CoAsS (#31) / r2SCAN+rVV10 / average volume per atom: 14.6 A^3/atom; vs measured: CoAsS (Pca21): volume = 14.49 Å³/atom (diffraction)